Computed values

Q: What does PET-OMat-S (machine-learned potential) give for CaScBiTe₂Se₂ (No. 10)?
A: The mean atomic volume is 31 A^3/atom.

Task: estimate the GGA-PBEsol result for Cu2SnS3 (Cc).
Answer: length of lattice vector a 6.596 Å, lattice parameter b 11.42 Å, lattice constant c 6.619 Å, calculated density 4.839 g/cm³, ⟨dNN⟩ 2.295 Å and interaxial angle β in the conventional cell 109.7 deg
In experiments on Cu2SnS3 (Cc), a = 6.65, b = 11.53, c = 6.66 Å (powder, on the paper's own axes) and the density is 4.708 g/cm³ (monoclinic, X-ray density).

Task: estimate the MACE-MPA-0 (machine-learned potential) result for Zn₂PbSn (No. 6) (remark: doubtful; without LO-TO splitting).
Answer: highest-frequency Γ mode without LO–TO splitting 132 cm⁻¹

Task: estimate the GGA-PBEsol result for Co₃Ag (No. 47) (biaxial ε∥ = -3%, (001) plane).
Answer: net magnetization 1.2 μ_B/atom

Task: estimate the vdW-DF-cx result for InGaAl₂Se₆ (No. 8) (remark: doubtful: it includes the strain energy of another functional's geometry).
Answer: formation energy per atom -0.7 eV atom⁻¹

Task: estimate the HSE06+D3(BJ) result for gamma-magnesium orthosilicate.
Answer: calculated VBM–CBM gap 6.6 eV
Experimentally, Mg2SiO4 (forsterite, Pnma) has a band gap of 8.7 eV (300 K, normal-incidence specular reflectance).

Q: What does WC give for CsPbClI₂ (No. 47) (at 4 gigapascals)?
A: The conduction-band effective mass is 0.27 m₀.

Q: What does GGA-PBE give for Ag₅Cl₃I₂ (No. 71) (biaxial ε∥ = +3%, (001) plane) (remark: doubtful)?
A: The directional harmonic mean hole mass ⟨1/mh*⟩⁻¹ is 0.637 m₀.

Q: What does GGA-PBE give for AlGaP₂ (No. 25)?
A: The formation energy per atom is -0.5 eV atom⁻¹.

Task: estimate the PET-OMAD-S+D3(BJ) (machine-learned potential) result for ZrPtS4 (C2/m) (-1.6% uniaxial strain along [001]).
Answer: lowest zone-center optical phonon frequency (negative if imaginary) -97.72 cm⁻¹

Task: estimate the PET-MAD-S 1.6 (machine-learned potential) result for a sheet of Nb2MoReSeS7 (+1.5% biaxial strain in its plane).
Answer: total energy per atom referenced to zero strain 6.112 meV per atom and average in-plane stress (tensile positive) 2.056 N/m

Task: estimate the GGA-PBE result for MgCdS₂ (No. 160).
Answer: conduction-band effective mass 0.19 m₀